Calculated properties

Nb2VCN2(001) slab (I4/mmm, #139), 20.0 Å thick film / r2SCAN / workfunction: 2.95 eV
Lu2Pd2In(100) slab (P4/mbm, #127), 11.4 Å thick film / r2SCAN / workfunction: 3.35 eV
Pd (Fm-3m), (110) surface, 4.2 Å film / PBE / workfunction: 4.63 eV; vs measured: work function 5.13 eV ((110) face, Experiment quoted from Yagi et al.)
L12 TiPd3 (Pm-3m), (111) surface, 8.9 Å film / PBEsol / workfunction: 5.10 eV
aluminium (Al), (111) surface plane, 7.0 Å thick film / PBE / workfunction: 3.87 eV; vs measured: work function 4.25 eV (fcc, (111) face)
Co3Pd(100) slab (Imm2, #44), 5.1 Å thick film / PBEsol / workfunction: 4.54 eV
TiPtSi2(100) slab (Pmn2_1, #31), 6.0 Å thick film / PBEsol / workfunction: 4.61 eV
ZrTiN2 (P-6m2), (11-20) surface, 9.1 Å film / PBEsol / workfunction: 3.64 eV
PdNiGe2 (Pmn21), (100) surface, 5.2 Å film / PBE / workfunction: 4.36 eV
6R-tantalum disulphide (R3m, #160), two-dimensional (2D) nanosheet, number of layers: 4 / r2SCAN (remark: doubtful) / workfunction: 6.05 eV; vs measured: TaS2 (P63/mmc): work function 5.6 eV
MgCuSn(110) slab (F-43m, #216), 8.7 Å thick film / PBEsol / workfunction: 4.32 eV
columbium (Nb), (001) surface plane, 19.6 Å thick film / PBEsol / workfunction: 3.68 eV; vs measured: work function 4.02 eV (bcc, single crystal, (001) face)
Ti2CSi(010) slab (Pmc2_1, #26), 14.1 Å thick film / r2SCAN / workfunction: 4.31 eV
SbScSeTe2 (R3m, #160), two-dimensional (2D) nanosheet, number of layers: 2 / PBE+D3(BJ) (remark: doubtful) / workfunction: 3.27 eV
PtCu2Al2(001) slab (C2/m, #12), 17.8 Å thick film / r2SCAN / workfunction: 3.76 eV
WGeSi, thin film exposing the (010) face, t_film ≈ 8 Å, surface ∥ parent {001}_tet, C replacing the outermost Ge / PBE / workfunction: 4.73 eV
CoPdNi(11-20) slab (P3m1, #156), 3.9 Å thick film / revPBE / workfunction: 4.06 eV
Hf2Zr2Te5Se3, sheet / PBEsol / workfunction: 4.93 eV
tetrapalladium sulfide (Pd4S) (P-42_1c, #114), (100) surface plane, 10.2 Å thick film / r2SCAN / workfunction: 4.80 eV
FeCo2Si (Fm-3m), (110) surface, 7.8 Å film / PBEsol / workfunction: 4.95 eV
alpha-titanium(11-20) slab, 4.3 Å thick film / PBEsol / workfunction: 3.44 eV; vs measured: Ti (P63/mmc): work function 4.33 eV (approximate)
TaMoN2 (P-3m1), (10-10) surface, 9.9 Å film / PBE / workfunction: 4.28 eV
L12 TaCo3(111) slab (Pm-3m, #221), 10.4 Å thick film / r2SCAN / workfunction: 5.01 eV
tungsten monocarbide (WC), thin film exposing the (11-20) face, ≈9 Å thick, C → As substitution at the outermost C sites / PBE / workfunction: 4.85 eV